{"formula": "wurtzite gallium mononitride(10-10) slab", "case": "11.2 Å thick", "xc": "DFT-PBE", "electron affinity [eV]": 4.21, "lab value": "electron affinity = 4.06 eV ((10-10) face, scanning tunnelling spectroscopy in vacuum)"}
{"formula": "GeSiN2O", "sg": "Cm", "case": "(010) surface, 7.5 Å film", "xc": "PBE+D3(BJ)", "electron affinity [eV]": 4.96}
{"formula": "β-HgS", "sg": "F-43m", "case": "(110) surface, 8.3 Å film", "xc": "DFT-PBEsol", "electron affinity [eV]": 4.83}
{"formula": "BiSbSeTe2", "sg": "C2/m", "case": "sheet, 1 layer", "xc": "PBE+D3(BJ)", "electron affinity [eV]": 4.30}
{"formula": "ε-gallium monoselenide", "case": "nanosheet, layer count 2", "xc": "r2SCAN+D3(BJ)", "electron affinity [eV]": 3.73, "lab value": "GaSe (phase not stated): electron affinity = 3.35 eV"}
{"formula": "Sb3GaSe4Te2", "case": "nanosheet", "xc": "DFT-HSE06", "remark": "doubtful: this k-mesh is coarse for a metal", "electron affinity [eV]": 4.50}
{"formula": "InGa2SbAs2(11-20) slab", "sg": "P3m1", "case": "8.4 Å thick", "xc": "DFT (LDA)", "electron affinity [eV]": 4.19}
{"formula": "CaYAsS(110) slab", "sg": "P4/mmm", "case": "11.4 Å thick", "xc": "revPBE", "electron affinity [eV]": 3.52}
{"formula": "MgCd2S3(100) slab", "sg": "Pmn21", "case": "8.2 Å thick", "xc": "DFT-r2SCAN", "electron affinity [eV]": 3.82}
{"formula": "ZrSiC2", "sg": "P63mc", "case": "(10-10) surface, 14.2 Å film", "xc": "HSE06@PBE", "electron affinity [eV]": 2.81}
{"formula": "MgZnO2", "sg": "R3m", "case": "(11-20) surface, 4.9 Å film", "xc": "PBEsol+D3", "electron affinity [eV]": 3.30}
{"formula": "cadmium dichloride (CdCl2)", "sg": "R-3m", "case": "nanosheet, layer count 5", "xc": "r2SCAN+D3(BJ)", "electron affinity [eV]": 4.15}
{"formula": "Ge", "sg": "P43212", "case": "(001) surface, 7.2 Å film, hydrogen-capped", "xc": "DFT-HSE06", "electron affinity [eV]": 3.45}
{"formula": "Ga3PAsSb(11-20) slab", "sg": "P3m1", "case": "6.1 Å thick", "xc": "DFT-r2SCAN", "electron affinity [eV]": 4.79}
{"formula": "HfSSe", "sg": "P3m1", "case": "nanosheet, layer count 2", "xc": "PW91", "remark": "doubtful", "electron affinity [eV]": 5.12}
{"formula": "CdHgTe2", "case": "(11-20)-cut slab, t_film ≈ 9 Å, surface ∥ parent {110}_cubic, outermost Te → Se", "xc": "DFT-PBE", "electron affinity [eV]": 4.55}
{"formula": "rhombohedral dibismuth triselenide", "case": "nanosheet, 1-layer", "xc": "PBE+D3", "electron affinity [eV]": 5.09}
{"formula": "α-LiAlO2", "sg": "R-3m", "case": "(11-20) surface, 8.4 Å film", "xc": "DFT-PBEsol", "electron affinity [eV]": 2.31}
{"formula": "4H-zinc monosulfide(10-10) slab", "sg": "P63mc", "case": "10.0 Å thick", "xc": "HSE06@PBE", "electron affinity [eV]": 3.63, "lab value": "ZnS (zincblende, F-43m): electron affinity = 3.9 eV"}
{"formula": "B3 zinc monoxide(110) slab", "case": "4.9 Å thick", "xc": "PBE0@PBE", "electron affinity [eV]": 3.93, "lab value": "ZnO (P63mc): electron affinity = 4.2 eV (approximate value)"}
{"formula": "MgCd4Se3Te2(11-20) slab", "sg": "R3m", "case": "4.4 Å thick", "xc": "LAK", "electron affinity [eV]": 3.38}
{"formula": "GeSnO4(100) slab", "sg": "Cmmm", "case": "13.1 Å thick", "xc": "HSE06@PBE", "electron affinity [eV]": 7.22}
{"formula": "CsKS(110) slab", "sg": "F-43m", "case": "8.2 Å thick", "xc": "HSE06@PBE", "electron affinity [eV]": 1.45}
{"formula": "GeSb2Se2Te2", "sg": "R3m", "case": "nanosheet, layer count 2", "xc": "HSE03", "remark": "doubtful: the step to a band edge, which was taken from another method's bands, may not hold here", "electron affinity [eV]": 5.69}